DFT results

tetragonal uranium nickel phosphide (UNiP₂) (P4/nmm), +1.5% biaxial strain in the (001) plane | PBEsol+SOC | magnetization M 0.19 Bohr magnetons per atom
Sc8SeS5Te6 (Pm) | rev-vdW-DF2 | DOS within ~0.4 eV of EF 0.218 states/eV per atom
PbS (P63mc) | GLLB-SC | hole conductivity effective mass (directional harmonic mean) 0.510 m₀ [experimental value: PbS (halite, Fm-3m): hole mass 0.1 m_e (density-of-states)]
cubic Ni-In-Sn compound NiInSn (F-43m) | DFT (r2SCAN) | formation energy from the elements -0.21 eV per atom
tetragonal hafnium tungsten oxide (HfWO₄) (P-42₁m) | TPSS (remark: doubtful: it includes the strain energy of another functional's geometry) | formation energy from the elements -2.56 eV per atom
hexagonal ScB₂N₃ (P6₃/m), on the lattice of AlB2N3 | r2SCAN+rVV10 | mean nearest-neighbor separation 1.494 Å | average Sc-site bond length (3 nearest neighbors) 1.976 Å
trigonal chromium vanadium zirconium nitride (CrVZrN₃) (P3m1), -0.75% biaxial strain in the (0001) plane | PET-OMat-S (machine-learned potential) | energy difference ΔE with respect to the unstrained lattice 1.216 meV per atom | half-trace of the in-plane stress tensor (compression negative) -2.722 GPa
FePSe (P21/c), +1.5% uniaxial strain along [001] | rSCAN | calculated Eg^dir 0.734 eV
trigonal Nb-Co-Al compound Nb₂Co₄Al₃ (P-3m1) | SevenNet-l3i5 (machine-learned potential) (remark: without LO-TO splitting) | highest phonon wavenumber at q = 0 (without LO–TO splitting) 330 cm⁻¹
In4NAs2Sb (R3m) | DFT (r2SCAN) | DOS within ~0.2 eV of EF 0.109 states/eV per atom
monoclinic Ga₃B₃P₂Sb₄ (Cm) | DFT (r2SCAN) | theoretical density 5.424 g/cm³ | mean nearest-neighbor separation 2.211 Å | unit-cell edge length a 6.681 Å | b lattice parameter 11.62 Å | c-axis lattice parameter 6.551 Å | lattice angle β of the conventional cell 107.9 degrees
BaSnO3 (P21/m) | DFT-LDA | me* 0.44 m₀ [experimental value: BaSnO3 (cubic perovskite, Pm-3m): electron mass 0.19 m_e (doped, film, 300 K, FTIR free carrier absorption with Hall carrier concentration)]
ScPtCuSn (F-43m), on the lattice of ScPtCuGa | rVV10 | DOS within ~0.2 eV of EF 0.328 states/eV per atom | average band velocity magnitude at EF 4.991 10⁵ m/s
Bi3Se3O (P63/m) | TPSS (remark: doubtful) | DOS within ~0.4 eV of EF 0.303 states/eV per atom
monoclinic thallium bismuth oxide (Tl₂BiO₅) (C2/c) | DFT (PBEsol) | formation energy from the elements -0.83 eV per atom
rhombohedral strontium bismuth sulfide (SrBi₂S₄) (R-3m), on the lattice of CaBi2S4 | DFT-LDA | calculated Eg^dir 0.764 eV